Calculations on the Mn-Pt-Au compound MnPt₉Au₂ (P4/mmm) (-0.75% biaxial strain in the (100) plane) with DFT-PBEsol yield a volume per atom of 15.1 Å^3/atom. Calculations on the Hf-Mn-Ag compound Hf₃Mn₂Ag (P4/mmm) (at 15 GPa) with DFT (LDA) yield a volume per atom of 14.8 Å^3/atom. With PET-MAD-S 1.6 (machine-learned potential), we obtain for FrKNaP (francium potassium sodium phosphide) (P3̄m1) a volume per atom of 40.8 Å^3/atom. With DFT-HSE06, we obtain for La₄AsTe₃ (Cmmm) a volume per atom of 32.7 Å^3/atom. Calculations on La6In2SnGe (F222) with DFT-PBEsol yield a volume per atom of 29.7 Å^3/atom. With DFT (LDA), we obtain for NaBiS₂ (sodium bismuth sulfide) (R3̄m) (started as R-3m) a volume per atom of 22.8 Å^3/atom. With PET-OMAD-S (machine-learned potential), we obtain for the Au-Cu-Sn compound Au₂CuSn₄ (C2/m) (at 0.5 GPa) a volume per atom of 21.9 Å^3/atom. With PET-MAD-S 1.6 (machine-learned potential), we obtain for ThCr2Si2-type Rh₂BaAs₂ (-1% uniaxial strain along [001]) a volume per atom of 21.4 Å^3/atom. Measurements on unstrained CaH2 (Pnma) find a volume of 12.25 Å³/atom (150 K, diffraction). With BLYP+D3, we obtain for CaH₂ (calcium hydride) (Fm3̄m) (+0.5% biaxial strain in the (001) plane) a volume per atom of 13.3 Å^3/atom. With PET-MAD-S 1.6 (machine-learned potential), we obtain for CaAg₂S₂ (calcium silver sulfide) (P3̄m1) (at 20 GPa) a volume per atom of 17.0 Å^3/atom. With DFT-r2SCAN, we obtain for Nb₃TiO₈ (niobium titanium oxide) (Pmmm) a volume per atom of 11.5 Å^3/atom. With r2SCAN+D3(BJ), we obtain for GaSF (P3m1) a volume per atom of 19.1 Å^3/atom. Calculations on HgCd₂S₂Te (Cm) with DFT-r2SCAN yield a volume per atom of 28.6 Å^3/atom. Calculations on AgAlP2SeS5 (P1) with r2SCAN+D3(BJ) yield a volume per atom of 20.5 Å^3/atom. Calculations on V2WMo2 (R-3m) with DFT-r2SCAN yield a volume per atom of 14.7 Å^3/atom. In the lab, WO3 (P21/c) at ambient pressure shows a volume of 13.22 Å³/atom (diffraction). With DFT-PBEsol, we obtain for beta-WO₃ (Pbcn) (at 12 GPa) a volume per atom of 11.7 Å^3/atom. Calculations on InB6As7 (R3) with DFT-r2SCAN yield a volume per atom of 15.4 Å^3/atom. Calculations on the Sc-Pt-Ga compound ScPt₂Ga₇ (I4/mmm) (+1.2% biaxial strain in the (110) plane) with SevenNet-0 (machine-learned potential) yield a volume per atom of 17.9 Å^3/atom. Calculations on Sc₂GeO₄ (Fd3̄m) (at 8 GPa) with BEEF-vdW yield a volume per atom of 12.8 Å^3/atom. Calculations on CdZnCsBO₃Cl₂ (R3) (at 1 GPa) with DFT-r2SCAN yield a volume per atom of 24.1 Å^3/atom. Calculations on InAlS2Se (Cmc21) (+3% biaxial strain in the (010) plane) with r2SCAN+D3(BJ) yield a volume per atom of 24.1 Å^3/atom. Calculations on AgSbSe (Pnma) with DFT-r2SCAN yield a volume per atom of 29.5 Å^3/atom. With DFT-PBEsol, we obtain for CuMoSe₄ (copper molybdenum selenide) (P1̄) a volume per atom of 19.9 Å^3/atom. With DFT-r2SCAN, we obtain for the Cr-Co compound CrCo₃ (P6₃/mmc) a volume per atom of 10.1 Å^3/atom.